When a neutral indium-on-scandium antisite defect in ordered Sc0.25In0.25Al0.5N in P3m1, no. 156 (32-atom host supercell, chemical potentials taken from the elemental phases) is calculated with DFT (r2SCAN), the E_f is 3.73 eV. We ran HSEsol on a (010) film of ScIn2AlN4 (about 8 Å thick (on the ordered crystal's own axes), with As for the outermost N) and found that its calculated energy gap is 1.88 eV. Experimentally, SrTiO3 (Pm-3m) has an electronic permittivity of 5.1 (cubic perovskite, single crystal, ellipsometry) and a refractive index of 2.38 (cubic perovskite, at 633 nm, 298 K). Experimentally, SrTiO3 (phase not stated) has a size of the birefringence of 0.001 (single crystal, 99% 18O-substituted, ferroelectric, approximate low-temperature maximum, zero field, rotating analyzer). We ran DFT (PBE) on cubic STO in Pm-3m, no. 221 and found that its average ε∞ is 6.333, its polarization-averaged long-wavelength refractive index is 2.517 and its birefringence n∥ − n⊥ relative to the optic axis is 0.000. When a neutral zirconium-on-zinc antisite defect in intermetallic ZrNi4Zn in F-43m, no. 216 (supercell of 24 atoms) is calculated with DFT (PBEsol), the average outward relaxation of the first-neighbor shell around the defect is 0.021 Å and the maximum displacement of a host atom from its unrelaxed position is 0.107 Å. When B2Nb2S7O in Cm, no. 8 is calculated with DFT-LDA, the calculated energy gap is 0.25 eV. When the (11-20) surface of Sc2InAlN4 in R-3m (7.9 Å film) is calculated with DFT (PBEsol), the calculated energy gap is 0.75 eV. When the (0 0 1) facet of rutile stannic oxide in P4_2/mnm, no. 136 (4.9 Å thick layer) is calculated with DFT (PBE), the average nearest-neighbor distance ⟨dNN⟩ is 1.988 Å, the separation of the film's two opposite outermost atomic planes is 3.450 Å and the shortest interatomic contact is 1.972 Å. When a neutral arsenic-on-phosphorus antisite defect (site 3 of 3) in Ga6P5As in Pmm2, no. 25 (24-atom host supercell, chemical potentials taken from the elemental phases) is calculated with DFT (PBEsol) (remark: doubtful: it includes the strain energy of another functional's geometry), the E_f is 0.14 eV. We ran r²SCAN+rVV10 on ordered PtS0.25Se1.75 in Pm, no. 6 and found that its DOS within ~0.4 eV of EF is 0.201 states/eV per atom. We ran DFT (PBE) on the (010) surface of ZrWGe2Si2 in Amm2 (9.5 Å film) and found that its surface energy σ is 1.45 J m⁻². When the (0001) facet of corundum-type indium(III) oxide in R-3c, no. 167 (9.7 Å thick layer) is calculated with DFT (r2SCAN), the average nearest-neighbor distance ⟨dNN⟩ is 2.081 Å, the separation of the film's two opposite outermost atomic planes is 7.541 Å and the shortest interatomic contact is 1.991 Å. We ran PW91 on a substitutional iron impurity at the cobalt site in delafossite PdCoO2 (25% Fe doping) and found that its DOS within ~0.4 eV of EF is 0.441 states/eV per atom, its spin polarization near the Fermi level is -41.64 % and its largest local magnetic moment (spin contribution) is 1.015 μB. We ran PET-MAD-S 1.6 (machine-learned potential) on the (110) surface of TiTaSi4 in F222 (4.2 Å film) and found that its surface energy σ is 2.07 J m⁻². We ran DFT (r2SCAN) on the (10-11) facet of GeBi2Se2Te2 in R-3m, no. 166 (3.6 Å thick layer) and found that its IP is 4.49 eV. We ran DFT (PBEsol) on intermetallic Ga2AuBi3 in P6/mmm, no. 191 and found that its formation energy from the elements is 0.07 eV per atom. In experiments on Si0.5Ge0.5 (alloy, amorphous), the optical gap is 1.43 eV (film, hydrogenated a-Si,Ge:H, about 50 at.% Ge, magnetron sputtered, Tauc plot). When the (1 0 0) facet of ordered Si0.5Ge0.5 in C2/m, no. 12 (12.8-Å-thick slab passivated with hydrogen) is calculated with DFT (PBEsol), the calculated energy gap is 0.78 eV. When a substitutional aluminum impurity at the magnesium site (next to 6 Se) in Mg3SSe2 in P-3m1, no. 164 (16.7% Al doping) is calculated with DFT (PBEsol) (remark: doubtful), the total spin magnetic moment of the cell is 0.089 μB and the largest local magnetic moment (spin contribution) is 0.019 μB. We ran DFT (PBE) on a neutral phosphorus vacancy in ordered Al0.75Ga0.25P in P-43m, no. 215 (supercell of 32 atoms) (remark: doubtful) and found that its total spin magnetic moment of the cell is 0.925 μB. We ran DFT (PBEsol) on the (11-20) facet of Ge2Sn in P-3m1, no. 164 (4.2-Å-thick slab passivated with hydrogen) and found that its γ (relative to bulk and molecular H2) is 0.364 J m⁻². When the (1 1 0) facet of barium germanide BaGe5 in Imma, no. 74 (4.2 Å thick layer) is calculated with rSCAN, the WF is 4.24 eV. We ran PBE+D3(BJ) on ordered TiBr1.5Cl2.5 in P1, no. 1 (remark: doubtful) and found that its harmonic average of the effective mass of holes over crystal directions is 3.418 m_0. When the (0 0 1) facet of intermetallic Ni2CuSn in Cmcm, no. 63 (6.5 Å thick layer) is calculated with MACE-MPA-0 (machine-learned potential), the surface energy σ is 1.16 J m⁻². As measured, Hf0.5Ti0.5O2 (Pbcn) has a density of 7.21 g/cm³. We ran DFT (PBE) on ordered Hf0.5Ti0.5O2 in P2_1/m, no. 11 and found that its mass density is 7.280 g cm⁻³, its average nearest-neighbor distance ⟨dNN⟩ is 1.984 Å, its lattice parameter a is 5.343 Å, its cell length b is 3.427 Å, its c-axis length is 7.439 Å and its angle β between the conventional lattice vectors a and c is 103.5 °. We ran DFT (PBE) on RuNiGeSi in P2_1/m, no. 11 and found that its lattice parameter a is 5.467 Å, its cell length b is 3.136 Å, its c-axis length is 6.468 Å, its mass density is 7.801 g cm⁻³, its average nearest-neighbor distance ⟨dNN⟩ is 2.378 Å and its angle β between the conventional lattice vectors a and c is 90.21 °.